DFT results

Formula; Space group; Method; SOC-corrected r2SCAN band gap [eV]; lab value
PbBiO2Br (lead bismuth oxybromide); Cmcm; r2SCAN + SOC; 2.20; PbBiO2Br (alloy, I4/mmm): band gap 2.47 eV (optical absorption edge)
Sr5V2N6; C2/c; r2SCAN + SOC; 0.48; -
KNaNbOF5; P4/nmm; r2SCAN + SOC; 5.10; -
C11H16N3O8P; P-1; r2SCAN + SOC; 2.21; -
Cs4B2S5; Cm; r2SCAN + SOC; 2.07; -
Hf3O3N2; Cmcm; r2SCAN + SOC; 3.73; -
BaSrYNbO6; P-1; r2SCAN + SOC; 3.72; -
NaMgPO4; Pnma; r2SCAN + SOC; 5.78; -